DFT results

A neutral Zn vacancy (8-fold site) in Y4Zn3In (R-3m) (32-atom cell) was studied in r2SCAN+SOC, where its density of states within about 0.4 eV of the Fermi level equals 0.767 states/eV per atom.

A Pb-for-Al substitution (Pb_Al) in K₂H₂AlOF₅ (#63) (1 in every 4 substituted) was studied in DD-r2SCANH, where its calculated gap between filled and empty levels equals 4.840 eV, its net spin moment of the cell equals 1 μB and its largest spin moment on one atom equals 0.425 μB.

Within TPSS, a neutral Hf monovacancy (V_Hf) (site 2 of 3) in SnHf₂GeO₈ (#47) (supercell size: 24 atoms, reference: pure elements) (remark: doubtful: it includes the strain energy of another functional's geometry) is found to have a formation energy of 16.83 eV.

Within HSEsol, a (110)-oriented surface of CoSnGe (#216) (18.7 Å slab) is found to have a density of states within about 0.2 eV of the Fermi level of 0.402 states/eV per atom.

Within r²SCAN, a neutral In monovacancy (V_In) (next to 2 N) in In₃NSb₂ (#119) (30 atoms per supercell) is found to have a largest shift of a host atom of 0.663 Å.

Within MACE-MPA-0 (machine-learned potential), InGa3Se4 (Pm-3m) is found to have a volume of 22.9 Å³/atom.

In experiments on SiO2 (P3121), the volume is 12.56 Å³/atom (diffraction). Within vdW-DF3-opt2, β-cristobalite silicon(IV) oxide (#122) is found to have a volume of 14.6 Å³/atom.

Zn₂Cd₃MgO₆ (#6) was studied in HSE06, where its calculated widest gap near the Fermi level equals 1.656 eV and its calculated gap between filled and empty levels equals 1.656 eV.

Within r²SCAN, the (010) surface of AgNi2GaF8 (Cmmm) (10.1 Å film) is found to have an ionization potential of 6.23 eV.

Within BLYP, NiRuSrO₆ (#149) is found to have a density of states within about 0.4 eV of the Fermi level of 0.475 states/eV per atom, a spin polarisation near the Fermi level of 38.89 % and a largest spin moment on one atom of 1.072 μB.

A (100)-oriented surface of Al₂ZnPtY (#107) (12.2 Å slab) was studied in TM, where its density of states within about 0.2 eV of the Fermi level equals 0.687 states/eV per atom.

A (010)-oriented surface of RuUB₄ (#65) (14.0 Å slab) was studied in HSE06 (remark: doubtful: it includes the strain energy of another functional's geometry), where its surface energy equals 3.05 J/m2.

Within v2-sregTM, a Co-for-Ni substitution (Co_Ni) (next to 12 Ni) in Ni₃Cr (#123) (1 in every 27 substituted) (remark: doubtful) is found to have a net spin moment of the cell of 12.56 μB.

Within r²SCAN, a (100)-oriented surface of SnCdK₂S₄ (#82) (18.1 Å slab) is found to have an ionization potential of 6.09 eV.

A Bi-for-S substitution (Bi_S) in Ga₂S₂Te (#109) (1 in every 16 substituted) was studied in r2SCAN+D3(BJ), where its net spin moment of the cell equals 1 μB and its largest spin moment on one atom equals 0.149 μB.

Within HSE06, the (100) surface of Ca2CdBi2 (Cmc21) (7.1 Å film) is found to have an electron affinity of 3.73 eV.